Computed values

Compound, Space group, System, Method, Remark, Result, experiment
CuO4Ru, No. 65, -, DFT-HSE06, -, calculated energy gap 1.32 eV, -
AlCV2 MAX phase(0001), No. 194, -, DFT-r2SCAN, -, γ_surf 2.50 J/m^2, -
B2 ScAl, Pm-3m, -, DFT-r2SCAN, -, bulk elastic modulus 82 GPa, -
As4S5(1 1 -1), No. 11, -, r2SCAN+rVV10, -, γ_surf 0.18 J/m^2, -
HO3RbSe, No. 2, -, "diffusion Monte Carlo on cohesion (with LDA's fixed nodes, against r2SCAN)", -, cohesive energy correction ΔE_coh from diffusion quantum Monte Carlo 0.01 eV/atom, -
S6Sn5, No. 2, start: HSE06, derived from G0W0@HSE06, -, Eg(G0W0) − Eg(HSE06) 0.37 eV, -
Mn2O4Ti, No. 95, -, r2SCAN+U, -, formation energy -2.59 eV/atom, "formation enthalpy = -1750 kJ/mol (tetragonal, 298 K)"
GeS4Zn2(1 0 0), No. 121, -, DFT-r2SCAN, -, γ_surf 0.45 J/m^2, -
LaNiO6RuSr, No. 7, -, r2SCAN+rVV10, -, modulus of elasticity in shear 72 GPa; modulus of elasticity 189 GPa, -
Co3GaSn5, No. 12, -, DFT-r2SCAN, -, bulk elastic modulus 90 GPa, -
Na2O3Zn2, No. 96, -, DFT-r2SCAN, -, atomic volume 12.7 Å³/atom, Na2O3Zn2 (P21/c): volume = 12.91 Å³/atom (diffraction)
GaH4Li, No. 63, -, DFT-r2SCAN, -, modulus of elasticity in shear 12 GPa; modulus of elasticity 28 GPa, -
Co2MnSn, No. 225, -, PBEsol+DMFT at 600 K with a fixed double counting, -, magnetic-ion contribution to the states at the poorer edge of the DMFT gap (0 if there is no gap or a wide band sets it) 0.00 %; mean long-time local moment on manganese in dynamical mean-field theory 3.56 μ_B, -
CdCsLuTe3, No. 63, -, "a photovoltaic cell's simulation (drift-diffusion, with HSE06's gap and AMSET on r2SCAN's bands)", -, photovoltaic efficiency η under lamplight 9.43 %; J–V curve fill factor under lamp irradiation 76 %; short-circuit current per unit incident power under lamp illumination 126 mA/W; PV cell open circuit voltage under lamp irradiation 0.98 V, -
C3Cr2V2, No. 63, -, DFT-r2SCAN, the magnetic order is undecided, maximum local moment m_max 1.70 μ_B, -
CaGeSr(1 0 2), No. 62, -, DFT-r2SCAN, -, γ_surf 0.77 J/m^2, -
half-Heusler NiSbSc, -, -, DFT-r2SCAN, -, "structural energy difference, PbFCl prototype minus this structure 182 meV per atom", -
α-cristobalite GaO4P, -, -, DFT-r2SCAN, -, volumetric mass density 3.27 g/cc; signed distance to the hull of all other phases (positive above) 8 meV per atom; atomisation energy per atom 5.24 eV/atom, "density = 3.26 g/cm³ (orthorhombic (pseudotetragonal), metastable modification, X-ray density)"
Cu8Ag, Immm, -, DFT-r2SCAN, -, modulus of elasticity in shear 50 GPa; modulus of elasticity 135 GPa, -
MoRu2, Cmcm, -, DFT-r2SCAN, -, atomic volume 14.2 Å³/atom, -
GeSe6Si2, No. 15, -, DFT-HSE06, -, calculated minimum direct band gap 2.05 eV; bandgap calculated with spin–orbit coupling (SOC) 2.06 eV, -
Sc2Th(0001), No. 166, -, DFT-r2SCAN, -, γ_surf 1.22 J/m^2, -
Ba3O6Ti2, No. 139, -, DFT-r2SCAN, -, calculated energy gap 0.00 eV, -
Fe7Co2, P-3m1, -, "r2SCAN+DMFT at 600 K with a fixed double counting, paramagnetic", -, band gap of the paramagnetic state from DMFT 0.0 eV; largest DMFT instantaneous on-site magnetic moment (z component) 2.48 μ_B; maximum persistent local magnetic moment along one axis in the paramagnetic state (DMFT) 2.07 μ_B, -
C4H2O3Cl2, No. 2, -, r2SCAN+rVV10, -, atomic volume 12.9 Å³/atom, -
B4Co4HfZr(0 0 1), No. 123, no spin, DFT-r2SCAN, -, γ_surf 2.71 J/m^2, -
L12 Al3Sc, -, -, DFT-r2SCAN, -, formation energy -0.48 eV/atom, "formation enthalpy = -174 kJ/mol (L12 ordered cubic, 300 K)"
Ba2N2Zn, No. 139, -, "HSE06, on r2SCAN's cells", -, rate of change of the HSE06 band gap with pressure -38.1 meV per GPa; dE_g/d(ln V) (HSE06) 2.18 eV, -
beta-NaFeO2-type MgN2Si, -, -, DFT-HSE06, -, calculated energy gap 5.57 eV, "band gap = 5.6 eV (wurtzite-type superstructure, orthorhombic, powder, X-ray absorption and emission spectroscopy)"
LiCaCoF6, P-31c, "(10-11) surface, no spin", DFT-r2SCAN, may be polar, γ_surf 0.78 J/m^2, -
fluoborite (BF3Mg3O3), -, -, DFT-HSE06, -, calculated minimum direct band gap 7.61 eV, -
9R-BaMnO3, No. 166, -, DFT (HSE06), -, HSE06 band gap before the G0W0 quasiparticle correction 3.58 eV, -